Computed values

r²SCAN+rVV10 run on BrSTi (space group No. 156) (remark: the magnetic order is undecided) finished: largest atomic moment = 0.74 μB, magnetisation = 0.18 T, size of the spin polarisation at Fermi level = 100 %, lead of parallel spins over the best other order = 3.3 meV per magnetic atom
r²SCAN run on CoNa2O3 (space group No. 12) finished: largest atomic moment = 0.78 μB, magnetisation = 0.00 T, lead of parallel spins over the best other order = -3 meV per magnetic atom
r²SCAN+U run on Li2Fe2(SO4)2F3 (space group P1) (remark: the magnetic order is undecided) finished: largest atomic moment = 3.99 μB, magnetisation = 0.06 T, lead of parallel spins over the best other order = -37.2 meV per magnetic atom
r²SCAN+U run on Mg4Ni2O8Pt (space group No. 47) finished: largest atomic moment = 1.65 μB, magnetisation = 0.00 T, lead of parallel spins over the best other order = -83 meV per magnetic atom
r²SCAN run on MoN2Na (space group No. 160) (remark: the magnetic order is undecided) finished: largest atomic moment = 0.21 μB, magnetisation = 0.13 T, size of the spin polarisation at Fermi level = 50 %, lead of parallel spins over the best other order = 0.0 meV per magnetic atom
r²SCAN+U+rVV10 run on cesium nickel trichloride (space group No. 221) finished: largest atomic moment = 1.66 μB, magnetisation = 0.00 T, lead of parallel spins over the best other order = -117 meV per magnetic atom; vs lab value: CsNiCl3 (P63/mmc): ordered moment 1.1 μB (for Ni, neutron diffraction)
r²SCAN+U run on Li15Mn7O24Sb (space group No. 5) (remark: the magnetic order is undecided) finished: largest atomic moment = 2.62 μB
r²SCAN+U run on CoFe3O6 (space group No. 146) finished: largest atomic moment = 3.89 μB, magnetisation = 0.60 T, lead of parallel spins over the best other order = -167 meV per magnetic atom
PBE run on EuGd2O4 (space group Cmcm) finished: largest atomic moment = 6.75 μB, magnetisation = 0.00 T, size of the spin polarisation at Fermi level = 0.0 %, lead of parallel spins over the best other order = -19 meV per magnetic atom; vs lab value: EuGd2O4 (Pnma): saturation moment per atom 3 μB (powder, in a saturating field, DC magnetization down to 2 K)
r²SCAN run on AgS4V2 (space group No. 12) (remark: the magnetic order is undecided) finished: largest atomic moment = 1.38 μB, magnetisation = 0.25 T, size of the spin polarisation at Fermi level = 100 %, lead of parallel spins over the best other order = 0.0 meV per magnetic atom
PBE run on LaCuO (space group I4/mmm) finished: largest atomic moment = 0.04 μB, magnetisation = 0.04 T, size of the spin polarisation at Fermi level = 7 %
r²SCAN+U run on VClF (space group Pmma) finished: largest atomic moment = 2.28 μB, magnetisation = 0.00 T, lead of parallel spins over the best other order = -169.2 meV per magnetic atom